[HSE06+D3] PbMg2I6 [No. 164]: computed band-gap energy = 3.03 eV
[r²SCAN] CeOsGa [No. 129], without spin polarization: ΔH_f = -0.42 eV/atom
[r2SCAN+rVV10] Mn5FeAl2 [No. 115]: ferromagnetic stabilization energy relative to the lowest competing magnetic order = -106 meV per magnetic atom
[HSE] thallium indium telluride [No. 119]: computed minimum direct band gap = 1.40 eV
[GGA-PBE] KCrCl3 [No. 62]: cell volume per atom = 25.4 Å3/atom
[r²SCAN] copper disulphide [No. 147]: ΔH_f = -0.08 eV/atom
[r2SCAN+rVV10] Na5Mn2BiP2 [No. 63]: largest site-resolved magnetic moment = 3.69 μB, magnetic polarization J = 0.00 T, ferromagnetic stabilization energy relative to the lowest competing magnetic order = -541 meV per magnetic atom
[r²SCAN] Na3Ag2Cu(CN)6 [No. 12]: computed band-gap energy = 2.59 eV
[r²SCAN] MgNiRh2B [No. 127]: ΔH_f = -0.46 eV/atom
[r²SCAN] Th2Mn3C2As2 [I4/mmm]: cell volume per atom = 17.1 Å3/atom
[r2SCAN+U] Ca2MnO3 [C2/m]: magnetic moment = 0.00 Bohr magnetons per atom
[GGA-PBE] trihafnium tetranitride [No. 215]: crystal density = 8.37 g cm⁻³, decomposition energy (negative if stable) = 342 meV per atom, cohesive energy of the solid = 7.01 eV/atom [experiment: Hf3N4 (cubic (c-Hf3N4), I-43d): density 13.06 g/cm³]
[r²SCAN] TaWN [No. 129]: crystal density = 16.88 g cm⁻³, decomposition energy (negative if stable) = 78 meV per atom, cohesive energy of the solid = 7.73 eV/atom, density of states at the Fermi level = 0.22 per eV per atom
[r²SCAN] W2NiBe2Si [No. 12]: bulk modulus K = 261 GPa
[HSE] Li2CoAlS4 [No. 13]: computed band-gap energy = 2.28 eV
[PBE+U] CoCrVO5 [No. 15]: altermagnetic (AM) stabilisation energy ΔE = min(E_non-AM) − min(E_AM) = 1.5 meV per magnetic atom, avg. altermagnetic splitting ΔE_avg = 0.071 eV, maximum altermagnetic splitting ΔE_max = 0.44 eV
[r²SCAN] LaRu3B2 [No. 191]: cell volume per atom = 13.6 Å3/atom [experiment: volume 13.63 Å³/atom (diffraction)]
[r²SCAN] DyAu2Si [No. 62] (remark: 4f levels left out): computed band-gap energy = 0.00 eV
[r²SCAN] AgMgO2 [No. 131]: maximum spin polarization of the current over all directions = 0.0 %, maximum altermagnetic splitting ΔE_max = 0.00 eV, avg. altermagnetic splitting ΔE_avg = 0.000 eV, altermagnetic (AM) stabilisation energy ΔE = min(E_non-AM) − min(E_AM) = -17.0 meV per magnetic atom
[DD-r2SCANH with spin-orbit coupling] Fr2NbOF5 [No. 107]: minimum direct energy gap less the fundamental gap with the dielectric-dependent hybrid DD-r²SCANH = 0.00 eV
[r2SCAN+rVV10] (H2OCl)(SO3Cl) [No. 8]: cell volume per atom = 14.2 Å3/atom
[r²SCAN] LiOH·H2O [Pm]: crystal density = 1.54 g cm⁻³, decomposition energy (negative if stable) = 20 meV per atom, cohesive energy of the solid = 3.72 eV/atom [experiment: LiOH(H2O) (C2/m): density 1.51 g/cm³ (293 K)]
[r²SCAN] La3Ni5Zn4 [No. 8]: bulk modulus K = 96 GPa
[HSE] TlPtF3 [Pm-3m]: computed band-gap energy = 2.20 eV
[HSE06+D3] CsWOF5 [Imm2]: cell volume per atom = 23.5 Å3/atom
[r²SCAN] BaLaMgTaO6 [F-43m]: crystal density = 7.36 g cm⁻³, decomposition energy (negative if stable) = 57 meV per atom, cohesive energy of the solid = 6.60 eV/atom
[r2SCAN+rVV10] NaTiF5 [P-1]: magnetic moment = 0.00 Bohr magnetons per atom
[r2SCANh] lithium boronitride [No. 12]: computed minimum direct band gap = 5.12 eV, crystal density = 1.80 g cm⁻³, decomposition energy (negative if stable) = 19 meV per atom [experiment: Li3BN2 (α, tetragonal, P42212): density 1.747 g/cm³ (calculated from X-ray cell)]
[r2SCAN+U] Li2FeAlO4 [No. 10]: crystal density = 3.88 g cm⁻³, decomposition energy (negative if stable) = 32 meV per atom
[r²SCAN] AuCd [P-3]: crystal density = 13.64 g cm⁻³, decomposition energy (negative if stable) = -1 meV per atom, cohesive energy of the solid = 2.46 eV/atom, density of states at the Fermi level = 0.21 per eV per atom [experiment: AuCd (trigonal, P31m): density 14.02 g/cm³ (298 K, X-ray density, X-ray diffraction)]
[r2SCAN+U] α-ferrous sulphate: crystal density = 3.62 g cm⁻³ [experiment: density 3.65 g/cm³ (α, CrVO4 type, powder, X-ray density)]
[r2SCAN+rVV10] MgScReO6 [No. 2]: crystal density = 5.16 g cm⁻³, decomposition energy (negative if stable) = 99 meV per atom, cohesive energy of the solid = 6.03 eV/atom